compound, space group, system, theory, result, measured
GeHgSe2, "R3m, No. 160", -, DFT (LDA), bulk modulus 31 GPa, -
lithium aluminum disulfide, "P-3m1, No. 164", -, DD-r²SCANH, calculated energy band gap 4.3 eV, -
In4SbAs3, Pm-3m, -, DFT (PBEsol), crystal density 7.010 g/cm3; average nearest-neighbor distance 2.879 angstrom; a 5.758 angstrom; avg. distance from As to its 6 NNs 2.879 angstrom; avg. distance from Sb to its 6 NNs 2.879 angstrom, -
ordered In0.25Ga0.75P0.25Sb0.75, "Amm2, No. 38", -, r²SCAN+D4, density of states within about 0.2 eV of the Fermi energy 0.049 states/eV per atom, -
YCuSe2, "P2/m, No. 10", keeping the YCuS2 lattice, M05, calculated E_g (direct) 2.515 eV, -
rock-salt hafnium(III) nitride, -, +2.4% uniaxial deformation along [111], DFT (r2SCAN), V/N 12 Å³/atom, unstrained HfN (Fm-3m): volume 11.53 Å³/atom (diffraction)
Pd2AgZn, "P-1, No. 2", -, SG4, calculated energy band gap 0.0 eV, -
LuAl, "Pm-3m, No. 221", -, hybrid DFT (HSE06), density of states within about 0.2 eV of the Fermi energy 0.341 states/eV per atom; Fermi velocity averaged over the Fermi surface 8.050 10⁵ m/s; VRH shear modulus G 41.97 GPa; Hill-averaged Young's modulus 104.2 GPa; second-order elastic constant C11 88.22 GPa; second-order elastic constant C12 56.81 GPa, -
ZnAlAsS, R3m, -, DFT (PBEsol), calculated energy band gap 1.2 eV, -
MgZnGeS4, "I-4, No. 82", -, DFT (PBEsol), second-order elastic constant C13 30.79 GPa; second-order elastic constant C33 54.72 GPa; second-order elastic constant C44 32.50 GPa; Poisson's ratio from the Hill-averaged bulk and shear moduli 0.261; isotropic aggregate V_P 4.669 km s⁻¹; shear sound speed (polycrystalline) 2.656 km s⁻¹, -
In2Sc3P5, "C2/m, No. 12", -, HSE12s, density of states within about 0.4 eV of the Fermi energy 0.113 states/eV per atom, -
NbS2F2, "P-1, No. 2", external pressure of 2 GPa, rVV10, calculated energy band gap 1.5 eV, -